monoclinic SbXeF7 (P21/c, #14) by r2SCAN+rVV10 → volume 17 Å³ per atom
Ag4Zn2Ga5 (C2/m) by r2SCAN → volume 17 Å³ per atom
triclinic Mg5Al (P1, #1) by r2SCAN → volume 21 Å³ per atom
monoclinic Na2Ag2USe4 (C2/m, #12) by r2SCAN → volume 25 Å³ per atom
La2RuInC (P4/mmm) by r2SCAN → volume 23 Å³ per atom
tetragonal CaMg2Ni2 (I4/mmm, #139) by r2SCAN → volume 19 Å³ per atom
hexagonal Mg3Ru2PtSn3 (P-62m, #189) by r2SCAN → volume 18 Å³ per atom
rhombohedral SrNi5In (R-3m, #166) by r2SCAN → volume 15 Å³ per atom
tetragonal ZrMn2Ga5 (I4/mmm, #139) by r2SCAN → volume 15 Å³ per atom
Tl2Cd2(SO4)3 (P213) by r2SCAN → volume 15 Å³ per atom [experiment: volume 14.89 Å³/atom (295 K, diffraction)]
monoclinic Ca2PdGa (P21/m, #11) by r2SCAN → volume 25 Å³ per atom
triclinic C13H16Br2Zr (P-1, #2) by r2SCAN+rVV10 → volume 11 Å³ per atom
tetragonal Rb2In7Bi (P-4m2, #115) by r2SCAN → volume 32 Å³ per atom
ScMgPt2 (P4/mmm) by r2SCAN → volume 17 Å³ per atom
Ca3Fe2Zr2SiO12 (I41/acd) by r2SCAN+U → volume 13 Å³ per atom
hexagonal SrSb2O6 (P63/mcm, #193) by r2SCAN → volume 15 Å³ per atom [experiment: SrSb2O6 (P-31m): volume 14.35 Å³/atom (294 K, diffraction)]
tetragonal HfV2 (I4122, #98) by r2SCAN → volume 17 Å³ per atom [experiment: HfV2 (Fd-3m): volume 16.87 Å³/atom (diffraction)]
monoclinic ScHf2Te4 (C2/m, #12) by r2SCAN+rVV10 → volume 27 Å³ per atom
tetragonal Sc2CuZn (P4/mmm, #123) by r2SCAN → volume 18 Å³ per atom
monoclinic Sr2ZnNbO6 (P21/c, #14) by r2SCAN → volume 13 Å³ per atom
tetragonal ScTa2Ru3 (P4/mmm, #123) by r2SCAN → volume 16 Å³ per atom
hexagonal FrLaS2 (P63/mmc, #194) by r2SCAN+rVV10 → volume 33 Å³ per atom
Zr2NbB6 (P6/mmm) by r2SCAN → volume 10 Å³ per atom
monoclinic CuAu2Te4 (C2/m, #12) by r2SCAN → volume 24 Å³ per atom
trigonal ScMg3Co8 (P3m1, #156) by r2SCAN → volume 13 Å³ per atom
cubic V6SnP (Pm-3, #200) by r2SCAN → volume 14 Å³ per atom
tetragonal LaZn2Si2 (I4/mmm, #139) by r2SCAN → volume 19 Å³ per atom
cubic K2PaWO6 (Fm-3m, #225) by r2SCAN → volume 14 Å³ per atom
tetragonal UMnAsN (P4/nmm, #129) by r2SCAN → volume 17 Å³ per atom
orthorhombic HfV2Mo (Immm, #71) by r2SCAN → volume 16 Å³ per atom
CuP3O9 (P212121) by r2SCAN → volume 11 Å³ per atom
orthorhombic SrLaAgAu (Amm2, #38) by r2SCAN → volume 29 Å³ per atom